{"formula": "monoclinic NiPS3", "sg": "C2/m", "case": "biaxially strained by -1% in the (001) plane", "xc": "r2SCAN+rVV10", "lattice constant a [Å]": 5.741, "lattice constant b [Å]": 9.946, "lattice constant c [Å]": 6.639, "density [g/cm³]": 3.401, "mean distance to the nearest neighbour [Å]": 2.105, "shortest distance from P to its first shell of neighbours [Å]": 2.023, "experimental value": "NiPS3 (C2/m): a = 5.812 Å (on the paper's own axes)"}
{"formula": "monoclinic Na2CoCrF7", "sg": "C2/m", "xc": "PBE+U", "lattice constant a [Å]": 12.91, "lattice constant b [Å]": 7.323, "lattice constant c [Å]": 7.595, "β of the conventional cell [°]": 125.9}
{"formula": "orthorhombic YScAl2N4", "sg": "Pmm2", "xc": "GGA-PBE", "lattice constant a [Å]": 3.079, "lattice constant b [Å]": 4.592, "lattice constant c [Å]": 6.189, "density [g/cm³]": 4.627, "mean distance to the nearest neighbour [Å]": 2.112, "shortest distance from N to its first shell of neighbours [Å]": 2.032}
{"formula": "monoclinic Cu3Cr2NiO6", "sg": "C2/m", "xc": "PBE+U", "lattice constant a [Å]": 5.267, "lattice constant b [Å]": 9.126, "lattice constant c [Å]": 5.980, "β of the conventional cell [°]": 107.1}